{"compound": "ordered GaAlTe1.5S1.5", "space_group": "Cm", "method": "r²SCAN+rVV10", "V/N [A^3/atom]": 24.3}
{"compound": "rhombohedral KNbO3", "space_group": "R3m", "system": "ε_biax = +2% in the (0001) plane", "method": "DFT-r2SCAN", "V/N [A^3/atom]": 13.4, "observed": "unstrained KNbO3 (P4mm): volume 12.98 Å³/atom (diffraction)"}
{"compound": "In4PAsSb2", "space_group": "I-42m", "method": "DFT-r2SCAN", "V/N [A^3/atom]": 31.0}
{"compound": "BaCu2SiSe2Te2", "space_group": "C2", "method": "HSE12s", "V/N [A^3/atom]": 27.9}
{"compound": "SrBe2PAs", "space_group": "I4mm", "method": "DFT-PBEsol", "V/N [A^3/atom]": 17.2}
{"compound": "Fr2BaCl4", "space_group": "I4/mmm", "method": "PET-MAD-S 1.6 (machine-learned potential)", "V/N [A^3/atom]": 45.5}
{"compound": "MgY3C", "space_group": "Pm-3m", "system": "+1% uniaxial strain along [110]", "method": "DFT-PBEsol", "V/N [A^3/atom]": 24.1}
{"compound": "CsCl-type RhAl", "system": "ε_biax = -1% in the (110) plane", "method": "r²SCAN-L", "V/N [A^3/atom]": 13.2}
{"compound": "BaAgBiSeS2", "space_group": "Pm", "method": "MACE-MPA-0+D3(BJ) (machine-learned potential)", "V/N [A^3/atom]": 26.8}
{"compound": "B3AlAsSb3", "space_group": "R3m", "method": "DFT-r2SCAN", "V/N [A^3/atom]": 19.4}
{"compound": "BaMgW2O8", "space_group": "I-4m2", "method": "r²SCAN+rVV10", "V/N [A^3/atom]": 16.0}
{"compound": "Au3SbSe4", "space_group": "I-42m", "method": "DFT-HSE06", "V/N [A^3/atom]": 27.0}
{"compound": "LuGa2N3", "space_group": "Imm2", "method": "AM05", "V/N [A^3/atom]": 12.9}
{"compound": "LiZrRhGe", "space_group": "F-43m", "method": "PET-OMAD-S (machine-learned potential)", "V/N [A^3/atom]": 14.8}
{"compound": "Sc4PdNi2Cu", "space_group": "R-3m", "method": "r²SCAN+rVV10", "V/N [A^3/atom]": 16.3}
{"compound": "Y2Sc4In2PN", "space_group": "I4/mmm", "method": "HISS", "V/N [A^3/atom]": 21.8}
{"compound": "Mo2AuC", "space_group": "R3m", "method": "DFT-r2SCAN", "V/N [A^3/atom]": 13.8}
{"compound": "Hf2VS3Se3", "space_group": "R3", "method": "rVV10", "V/N [A^3/atom]": 22.7}
{"compound": "InAl3Sb2As2", "space_group": "Cm", "method": "DFT-r2SCAN", "V/N [A^3/atom]": 27.4}
{"compound": "Ga2Al5P4Sb3", "space_group": "R3m", "method": "DFT-PBEsol", "V/N [A^3/atom]": 23.8}
{"compound": "Y2AlGaO4S2", "space_group": "I4mm", "method": "DFT-PBEsol", "V/N [A^3/atom]": 14.8}
{"compound": "Ti6Mo2Cu3Ni", "space_group": "I4mm", "method": "r²SCAN+rVV10", "V/N [A^3/atom]": 14.5}
{"compound": "PbCd5S6", "space_group": "R3", "method": "PBEsol+D3(BJ)", "V/N [A^3/atom]": 25.6}
{"compound": "CoNiCu", "space_group": "P4mm", "method": "EAM (force field)", "V/N [A^3/atom]": 11.3}